Within PET-OMAD-S (machine-learned potential), Al$_{3}$As$_{2}$Sb [I$\bar{4}$m2, No. 119] (pressurized to 6 GPa) is found to have an average κ$_{L}$ at 300 K of 21.32 W/(m K), a 300 K lattice thermal conductivity (LTC) transverse to the c axis of 24.08 W/(m K) and an isotopically pure lattice thermal conductivity κ$_{pure}$ at 300 K, averaged over x, y and z of 21.49 W/(m K). Zn$_{2}$MgO$_{3}$ [P3m1, No. 156] (+3% biaxial strain parallel to (0001)) was studied in PET-OMAD-S+D3(BJ) (machine-learned potential), where its average κ$_{L}$ at 300 K equals 31.61 W/(m K), its 300 K lattice thermal conductivity (LTC) transverse to the c axis equals 34.76 W/(m K), its c-axis lattice thermal conductivity at 300 K equals 25.32 W/(m K) and its isotopically pure lattice thermal conductivity κ$_{pure}$ at 300 K, averaged over x, y and z equals 33.73 W/(m K). ZnMg$_{2}$C$_{3}$N$_{6}$ [C2/m, No. 12] was studied in PET-OMat-S (machine-learned potential), where its average κ$_{L}$ at 300 K equals 4.379 W/(m K) and its isotopically pure lattice thermal conductivity κ$_{pure}$ at 300 K, averaged over x, y and z equals 4.401 W/(m K). Within DFT (PBEsol), 2H-CuScO$_{2}$ [P6$_{3}$/mmc, No. 194] is found to have an average κ$_{L}$ at 300 K of 16.92 W/(m K), a 300 K lattice thermal conductivity (LTC) transverse to the c axis of 14.91 W/(m K), a c-axis lattice thermal conductivity at 300 K of 20.96 W/(m K) and an isotopically pure lattice thermal conductivity κ$_{pure}$ at 300 K, averaged over x, y and z of 17.20 W/(m K). Within PET-OMAD-S (machine-learned potential), In2GaAlO6 [P-6m2] (+0.8% biaxial strain in the (0001) plane) is found to have an average κ$_{L}$ at 300 K of 17.65 W/(m K), a 300 K lattice thermal conductivity (LTC) transverse to the c axis of 18.73 W/(m K), a c-axis lattice thermal conductivity at 300 K of 15.49 W/(m K) and an isotopically pure lattice thermal conductivity κ$_{pure}$ at 300 K, averaged over x, y and z of 17.71 W/(m K). Within PET-OMAD-S (machine-learned potential), kesterite-type copper zinc tin selenide is found to have an average κ$_{L}$ at 300 K of 6.414 W/(m K), a 300 K lattice thermal conductivity (LTC) transverse to the c axis of 6.300 W/(m K), a c-axis lattice thermal conductivity at 300 K of 6.643 W/(m K) and an isotopically pure lattice thermal conductivity κ$_{pure}$ at 300 K, averaged over x, y and z of 6.497 W/(m K). Experimentally, it has a thermal conductivity of 3.2 W/(m K). perovskite potassium metatantalate (under +3.6% shear between [110] and [001]) was studied in PET-OMAD-S (machine-learned potential), where its average κ$_{L}$ at 300 K equals 13.83 W/(m K) and its isotopically pure lattice thermal conductivity κ$_{pure}$ at 300 K, averaged over x, y and z equals 13.91 W/(m K). Measurements on unstrained KTaO3 (Pm-3m) find a thermal conductivity of 13.1 W/(m K) (300 K). w-boron nitride was studied in DFT (r2SCAN), where its average κ$_{L}$ at 300 K equals 657.0 W/(m K), its 300 K lattice thermal conductivity (LTC) transverse to the c axis equals 670.1 W/(m K), its c-axis lattice thermal conductivity at 300 K equals 630.6 W/(m K) and its isotopically pure lattice thermal conductivity κ$_{pure}$ at 300 K, averaged over x, y and z equals 1297 W/(m K). As measured, BN (P63/mmc) has a thermal conductivity of 4.8 W/(m K) (along c, 295 K, time-domain thermoreflectance). As measured, BN (hexagonal, P63/mmc) has a thermal conductivity of 400 W/(m K) (in the basal plane, 298 K, bulk, approximate). As measured, BN (phase not stated) has a thermal conductivity of 60 W/(m K) (ceramic, 298 to 373 K). Within PET-OMAD-S+D3(BJ) (machine-learned potential), GaAl2P3 [P3m1] (+1% uniaxial strain along [0001]) is found to have an average κ$_{L}$ at 300 K of 43.29 W/(m K), a 300 K lattice thermal conductivity (LTC) transverse to the c axis of 48.44 W/(m K), a c-axis lattice thermal conductivity at 300 K of 33.00 W/(m K) and an isotopically pure lattice thermal conductivity κ$_{pure}$ at 300 K, averaged over x, y and z of 44.30 W/(m K). Zn$_{3}$Mg$_{4}$O$_{7}$ [I4/mmm, No. 139] was studied in DFT (r2SCAN), where its average κ$_{L}$ at 300 K equals 11.78 W/(m K), its 300 K lattice thermal conductivity (LTC) transverse to the c axis equals 13.58 W/(m K) and its isotopically pure lattice thermal conductivity κ$_{pure}$ at 300 K, averaged over x, y and z equals 12.05 W/(m K). Y$_{2}$S$_{3}$ (diyttrium trisulfide) [C2/c, No. 15] was studied in PET-OMat-S+D3(BJ) (machine-learned potential), where its average κ$_{L}$ at 300 K equals 4.494 W/(m K) and its isotopically pure lattice thermal conductivity κ$_{pure}$ at 300 K, averaged over x, y and z equals 4.508 W/(m K). Within PET-MAD-S 1.6 (machine-learned potential), VSc$_{2}$PO$_{8}$ [I$\bar{4}$m2, No. 119] is found to have an average κ$_{L}$ at 300 K of 6.367 W/(m K), a 300 K lattice thermal conductivity (LTC) transverse to the c axis of 5.673 W/(m K), a c-axis lattice thermal conductivity at 300 K of 7.754 W/(m K) and an isotopically pure lattice thermal conductivity κ$_{pure}$ at 300 K, averaged over x, y and z of 6.375 W/(m K).